PBE0 run on cesium hexabromoplatinate(IV) (Fm-3m), using the Cs2PtCl6 cell parameters finished: computed band gap E_g = 2.78 eV; vs experiment: unstrained Cs2PtBr6 (Fm-3m): optical gap 1.88 eV (powder)
GW (G₀W₀@PBEsol) run on zinc-blende indium monophosphide (F-43m) finished: computed band gap E_g = 1.17 eV; vs experiment: band gap 1.35 eV (cubic (-43m))